At the PBEsol on HSE06 bands + spin-orbit coupling level, HfOS in P4/nmm shows a mean mobility of electrons over crystal directions at 300 K of 192.5 cm2/V·s, a μn (⊥ c, T = 300 K) of 217.8 cm2/V·s, a c-axis electron mobility at 300 K of 141.9 cm2/V·s, a μp at 300 K (isotropic average) of 110.3 cm2/V·s, a μh,ab (300 K) of 132.3 cm2/V·s and a hole drift mobility μp (∥ c, T = 300 K) of 66.26 cm2/V·s. At the PBEsol on HSE06 bands + spin-orbit coupling level, CLiSc in #216 (+1% uniaxial strain along [111]) shows a mean mobility of electrons over crystal directions at 300 K of 259.2 cm2/V·s, an electron mobility along the stress direction at 300 K of 262.4 cm2/V·s, an average electron mobility perpendicular to the stress at 300 K of 257.6 cm2/V·s, a μp at 300 K (isotropic average) of 58.72 cm2/V·s, a 300 K mobility of holes in the loading direction of 27.98 cm2/V·s and a 300 K mobility of holes averaged over directions perpendicular to the stress of 74.08 cm2/V·s. At the PBEsol on HSE06 bands + spin-orbit coupling level, C2SiZr in #8 (remark: doubtful) shows a mean mobility of electrons over crystal directions at 300 K of 194.8 cm2/V·s and a μp at 300 K (isotropic average) of 26.66 cm2/V·s. At the PBEsol on HSE06 bands + spin-orbit coupling level, O4PbZr in #65 shows a mean mobility of electrons over crystal directions at 300 K of 250.3 cm2/V·s. According to PBEsol on HSE06 bands + spin-orbit coupling, cubic antiperovskite Mg3NSb (+1.6% biaxial strain in the (001) plane) has a mean mobility of electrons over crystal directions at 300 K of 404.7 cm2/V·s, an average electron mobility in the strained plane at 300 K of 385.8 cm2/V·s, an electron mobility perpendicular to the strained plane at 300 K of 442.4 cm2/V·s, a μp at 300 K (isotropic average) of 228.7 cm2/V·s, a ⟨μh⟩ in the strained plane (300 K) of 148.1 cm2/V·s and a hole mobility perpendicular to the strained plane at 300 K of 389.9 cm2/V·s. According to PBEsol on HSE06 bands + spin-orbit coupling, GeSi3 in P-4m2 (+2.4% uniaxial strain along [100]) (remark: doubtful) has a mean mobility of electrons over crystal directions at 300 K of 633.5 cm2/V·s, an electron mobility along the stress direction at 300 K of 1258 cm2/V·s, an average electron mobility perpendicular to the stress at 300 K of 321.2 cm2/V·s, a μp at 300 K (isotropic average) of 2528 cm2/V·s, a 300 K mobility of holes in the loading direction of 1607 cm2/V·s and a 300 K mobility of holes averaged over directions perpendicular to the stress of 2989 cm2/V·s. At the PBEsol on HSE06 bands + spin-orbit coupling level, B3 beryllium sulfide (+2% biaxial strain in the (111) plane) shows a mean mobility of electrons over crystal directions at 300 K of 402.2 cm2/V·s, an average electron mobility in the strained plane at 300 K of 405.4 cm2/V·s, an electron mobility perpendicular to the strained plane at 300 K of 396.0 cm2/V·s, a μp at 300 K (isotropic average) of 182.9 cm2/V·s, a ⟨μh⟩ in the strained plane (300 K) of 84.25 cm2/V·s and a hole mobility perpendicular to the strained plane at 300 K of 380.3 cm2/V·s. Experimentally, HfSe2 (P-3m1) has an electron mobility of 1.589 cm²/(V s) (single crystal, Hall mobility, n-type, iodine-transported crystal, Hall effect). At the PBEsol on HSE06 bands + spin-orbit coupling level, 1T-hafnium diselenide (at 3 GPa) shows a mean mobility of electrons over crystal directions at 300 K of 53.51 cm2/V·s, a μn (⊥ c, T = 300 K) of 64.33 cm2/V·s, a c-axis electron mobility at 300 K of 31.88 cm2/V·s, a μp at 300 K (isotropic average) of 105.3 cm2/V·s, a μh,ab (300 K) of 69.22 cm2/V·s and a hole drift mobility μp (∥ c, T = 300 K) of 177.5 cm2/V·s. At the PBEsol on HSE06 bands + spin-orbit coupling level, YAlSe3 in P3m1 shows a mean mobility of electrons over crystal directions at 300 K of 233.2 cm2/V·s, a μn (⊥ c, T = 300 K) of 266.8 cm2/V·s, a c-axis electron mobility at 300 K of 166.0 cm2/V·s, a μp at 300 K (isotropic average) of 28.45 cm2/V·s, a μh,ab (300 K) of 41.11 cm2/V·s and a hole drift mobility μp (∥ c, T = 300 K) of 3.145 cm2/V·s. When Al0.75Ga0.25N (alloy, P63mc) is measured, the electron mobility is 26 cm²/(V s) (film, 5.6e+18 carriers per cm³, n-type, Si-doped). According to PBEsol on HSE06 bands + spin-orbit coupling, GaAl3N4 in R3m (+1% biaxial strain in the (0001) plane) has a mean mobility of electrons over crystal directions at 300 K of 535.7 cm2/V·s, an average electron mobility in the strained plane at 300 K of 545.0 cm2/V·s, an electron mobility perpendicular to the strained plane at 300 K of 517.3 cm2/V·s, a μp at 300 K (isotropic average) of 28.01 cm2/V·s, a ⟨μh⟩ in the strained plane (300 K) of 41.88 cm2/V·s and a hole mobility perpendicular to the strained plane at 300 K of 0.279 cm2/V·s. According to PBEsol on HSE06 bands + spin-orbit coupling, AgS2Y in #156 has a mean mobility of electrons over crystal directions at 300 K of 16.80 cm2/V·s, a μn (⊥ c, T = 300 K) of 19.44 cm2/V·s, a c-axis electron mobility at 300 K of 11.52 cm2/V·s, a μp at 300 K (isotropic average) of 14.15 cm2/V·s, a μh,ab (300 K) of 8.946 cm2/V·s and a hole drift mobility μp (∥ c, T = 300 K) of 24.56 cm2/V·s. According to PBEsol on HSE06 bands + spin-orbit coupling, silicon ditelluride (SiTe2) in #122 has a mean mobility of electrons over crystal directions at 300 K of 74.17 cm2/V·s, a μn (⊥ c, T = 300 K) of 67.69 cm2/V·s, a c-axis electron mobility at 300 K of 87.13 cm2/V·s, a μp at 300 K (isotropic average) of 180.5 cm2/V·s, a μh,ab (300 K) of 157.5 cm2/V·s and a hole drift mobility μp (∥ c, T = 300 K) of 226.6 cm2/V·s. At the PBEsol on HSE06 bands + spin-orbit coupling level, As2Li2NaY in #164 shows a mean mobility of electrons over crystal directions at 300 K of 60.09 cm2/V·s, a μn (⊥ c, T = 300 K) of 68.24 cm2/V·s, a c-axis electron mobility at 300 K of 43.77 cm2/V·s, a μp at 300 K (isotropic average) of 111.3 cm2/V·s, a μh,ab (300 K) of 53.63 cm2/V·s and a hole drift mobility μp (∥ c, T = 300 K) of 226.6 cm2/V·s. In the lab, GaSe (hexagonal) shows an electron mobility of 60 cm²/(V s) (300 K). In the lab, GaSe (phase not stated) shows a hole mobility of 20 cm²/(V s) (298 K). According to PBEsol on HSE06 bands + spin-orbit coupling, gallium selenide (GaSe) in #12 has a mean mobility of electrons over crystal directions at 300 K of 213.0 cm2/V·s and a μp at 300 K (isotropic average) of 137.2 cm2/V·s. According to PBEsol on HSE06 bands + spin-orbit coupling, SSeZn2 in #160 (-1% biaxial strain in the (0001) plane) has a mean mobility of electrons over crystal directions at 300 K of 531.7 cm2/V·s, an average electron mobility in the strained plane at 300 K of 526.7 cm2/V·s, an electron mobility perpendicular to the strained plane at 300 K of 541.7 cm2/V·s, a μp at 300 K (isotropic average) of 90.27 cm2/V·s, a ⟨μh⟩ in the strained plane (300 K) of 121.4 cm2/V·s and a hole mobility perpendicular to the strained plane at 300 K of 28.00 cm2/V·s. At the PBEsol on HSE06 bands + spin-orbit coupling level, lithium aluminum selenide (LiAlSe2) in #164 shows a mean mobility of electrons over crystal directions at 300 K of 83.13 cm2/V·s, a μn (⊥ c, T = 300 K) of 101.6 cm2/V·s, a c-axis electron mobility at 300 K of 46.23 cm2/V·s, a μp at 300 K (isotropic average) of 24.81 cm2/V·s, a μh,ab (300 K) of 31.30 cm2/V·s and a hole drift mobility μp (∥ c, T = 300 K) of 11.84 cm2/V·s. According to PBEsol on HSE06 bands + spin-orbit coupling, AuScSi in #216 has a mean mobility of electrons over crystal directions at 300 K of 178.9 cm2/V·s and a μp at 300 K (isotropic average) of 509.8 cm2/V·s. In the lab, unstrained Mg2Si (antifluorite, Fm-3m) shows an electron mobility of 400 cm²/(V s) and a hole mobility of 70 cm²/(V s) (298 K). At the PBEsol on HSE06 bands + spin-orbit coupling level, Mg2Si in Fm-3m (+3% biaxial strain in the (110) plane) shows a mean mobility of electrons over crystal directions at 300 K of 405.8 cm2/V·s, an average electron mobility in the strained plane at 300 K of 524.9 cm2/V·s, an electron mobility perpendicular to the strained plane at 300 K of 167.5 cm2/V·s, a μp at 300 K (isotropic average) of 275.2 cm2/V·s, a ⟨μh⟩ in the strained plane (300 K) of 121.0 cm2/V·s and a hole mobility perpendicular to the strained plane at 300 K of 583.6 cm2/V·s. At the PBEsol on HSE06 bands + spin-orbit coupling level, AlN2Sc in #160 shows a mean mobility of electrons over crystal directions at 300 K of 35.71 cm2/V·s, a μn (⊥ c, T = 300 K) of 27.06 cm2/V·s, a c-axis electron mobility at 300 K of 53.03 cm2/V·s, an average electron mobility in the strained plane at 300 K of 40.04 cm2/V·s and an electron mobility perpendicular to the strained plane at 300 K of 27.06 cm2/V·s. As measured, unstrained CdS (hexagonal, P63mc) has a hole mobility of 50 cm²/(V s) (300 K, highest reported). As measured, unstrained CdS (sphalerite, F-43m) has an electron mobility of 20 cm²/(V s). At the PBEsol on HSE06 bands + spin-orbit coupling level, zinc-blende cadmium sulphide (+1.5% uniaxial strain along [111]) shows a mean mobility of electrons over crystal directions at 300 K of 411.2 cm2/V·s, an electron mobility along the stress direction at 300 K of 424.0 cm2/V·s, an average electron mobility perpendicular to the stress at 300 K of 404.7 cm2/V·s, a μp at 300 K (isotropic average) of 31.54 cm2/V·s, a 300 K mobility of holes in the loading direction of 19.53 cm2/V·s and a 300 K mobility of holes averaged over directions perpendicular to the stress of 37.55 cm2/V·s. According to PBEsol on HSE06 bands + spin-orbit coupling, C2GeSi in #115 (+3% biaxial strain in the (001) plane) (remark: doubtful) has a mean mobility of electrons over crystal directions at 300 K of 507.9 cm2/V·s, an average electron mobility in the strained plane at 300 K of 694.5 cm2/V·s, an electron mobility perpendicular to the strained plane at 300 K of 134.6 cm2/V·s, a μp at 300 K (isotropic average) of 130.7 cm2/V·s, a ⟨μh⟩ in the strained plane (300 K) of 125.0 cm2/V·s and a hole mobility perpendicular to the strained plane at 300 K of 142.0 cm2/V·s. According to PBEsol on HSE06 bands + spin-orbit coupling, LiO2RbZn in #156 has a mean mobility of electrons over crystal directions at 300 K of 99.95 cm2/V·s, a μn (⊥ c, T = 300 K) of 107.9 cm2/V·s and a c-axis electron mobility at 300 K of 83.96 cm2/V·s. At the PBEsol on HSE06 bands + spin-orbit coupling level, Ga2InN4Sc in #166 (+1.2% biaxial strain in the (0001) plane) shows a mean mobility of electrons over crystal directions at 300 K of 432.5 cm2/V·s, an average electron mobility in the strained plane at 300 K of 428.2 cm2/V·s, an electron mobility perpendicular to the strained plane at 300 K of 441.0 cm2/V·s, a μp at 300 K (isotropic average) of 63.39 cm2/V·s, a ⟨μh⟩ in the strained plane (300 K) of 51.86 cm2/V·s and a hole mobility perpendicular to the strained plane at 300 K of 86.44 cm2/V·s. According to PBEsol on HSE06 bands + spin-orbit coupling, GaPSiSe in P3m1 has a mean mobility of electrons over crystal directions at 300 K of 93.44 cm2/V·s, a μn (⊥ c, T = 300 K) of 120.4 cm2/V·s, a c-axis electron mobility at 300 K of 39.58 cm2/V·s, a μp at 300 K (isotropic average) of 158.5 cm2/V·s, a μh,ab (300 K) of 57.50 cm2/V·s and a hole drift mobility μp (∥ c, T = 300 K) of 360.4 cm2/V·s. According to PBEsol on HSE06 bands + spin-orbit coupling, Mg2N2Sr in #164 has a mean mobility of electrons over crystal directions at 300 K of 291.1 cm2/V·s, a μn (⊥ c, T = 300 K) of 265.6 cm2/V·s, a c-axis electron mobility at 300 K of 342.1 cm2/V·s, an electron mobility along the stress direction at 300 K of 265.6 cm2/V·s and an average electron mobility perpendicular to the stress at 300 K of 303.8 cm2/V·s. According to PBEsol on HSE06 bands + spin-orbit coupling, CaSe3Sr2 in #164 has a mean mobility of electrons over crystal directions at 300 K of 54.91 cm2/V·s, a μn (⊥ c, T = 300 K) of 54.76 cm2/V·s and a c-axis electron mobility at 300 K of 55.20 cm2/V·s. Experimentally, Ga2InN3 (alloy, P63mc) has an electron mobility of 65 cm²/(V s) (film, doped, 300 nm, 1.7e+19 carriers per cm³, along c, 295 K, Hall mobility, mid-infrared optical Hall effect). According to PBEsol on HSE06 bands + spin-orbit coupling, Ga2InN3 in #156 (+1.2% biaxial strain in the (0001) plane) has a mean mobility of electrons over crystal directions at 300 K of 2418 cm2/V·s, an average electron mobility in the strained plane at 300 K of 2351 cm2/V·s, an electron mobility perpendicular to the strained plane at 300 K of 2552 cm2/V·s, a μp at 300 K (isotropic average) of 54.55 cm2/V·s, a ⟨μh⟩ in the strained plane (300 K) of 74.25 cm2/V·s and a hole mobility perpendicular to the strained plane at 300 K of 15.15 cm2/V·s. According to PBEsol on HSE06 bands + spin-orbit coupling, Al2AsSb in #156 (+0.5% biaxial strain in the (0001) plane) has a mean mobility of electrons over crystal directions at 300 K of 3026 cm2/V·s, an average electron mobility in the strained plane at 300 K of 3230 cm2/V·s, an electron mobility perpendicular to the strained plane at 300 K of 2617 cm2/V·s, a μp at 300 K (isotropic average) of 638.8 cm2/V·s, a ⟨μh⟩ in the strained plane (300 K) of 871.1 cm2/V·s and a hole mobility perpendicular to the strained plane at 300 K of 174.3 cm2/V·s. According to PBEsol on HSE06 bands + spin-orbit coupling, S2SeZn3 in #119 (-1.5% biaxial strain in the (100) plane) (remark: doubtful) has a mean mobility of electrons over crystal directions at 300 K of 510.2 cm2/V·s, an average electron mobility in the strained plane at 300 K of 504.6 cm2/V·s, an electron mobility perpendicular to the strained plane at 300 K of 521.5 cm2/V·s, a μp at 300 K (isotropic average) of 74.37 cm2/V·s, a ⟨μh⟩ in the strained plane (300 K) of 97.76 cm2/V·s and a hole mobility perpendicular to the strained plane at 300 K of 27.58 cm2/V·s. According to PBEsol on HSE06 bands + spin-orbit coupling, BiRbS2 in #160 has a mean mobility of electrons over crystal directions at 300 K of 58.10 cm2/V·s, a μn (⊥ c, T = 300 K) of 76.94 cm2/V·s and a c-axis electron mobility at 300 K of 20.43 cm2/V·s. At the PBEsol on HSE06 bands + spin-orbit coupling level, As2BGa in #160 (at 7.5 GPa) shows a mean mobility of electrons over crystal directions at 300 K of 426.0 cm2/V·s, a μn (⊥ c, T = 300 K) of 403.1 cm2/V·s, a c-axis electron mobility at 300 K of 471.9 cm2/V·s, a μp at 300 K (isotropic average) of 1367 cm2/V·s, a μh,ab (300 K) of 1755 cm2/V·s and a hole drift mobility μp (∥ c, T = 300 K) of 591.7 cm2/V·s. At the PBEsol on HSE06 bands + spin-orbit coupling level, Al2GaInN4 in #111 (-1% biaxial strain in the (001) plane) shows a mean mobility of electrons over crystal directions at 300 K of 991.5 cm2/V·s, an average electron mobility in the strained plane at 300 K of 1014 cm2/V·s, an electron mobility perpendicular to the strained plane at 300 K of 946.7 cm2/V·s, a μp at 300 K (isotropic average) of 46.87 cm2/V·s, a ⟨μh⟩ in the strained plane (300 K) of 49.61 cm2/V·s and a hole mobility perpendicular to the strained plane at 300 K of 41.39 cm2/V·s.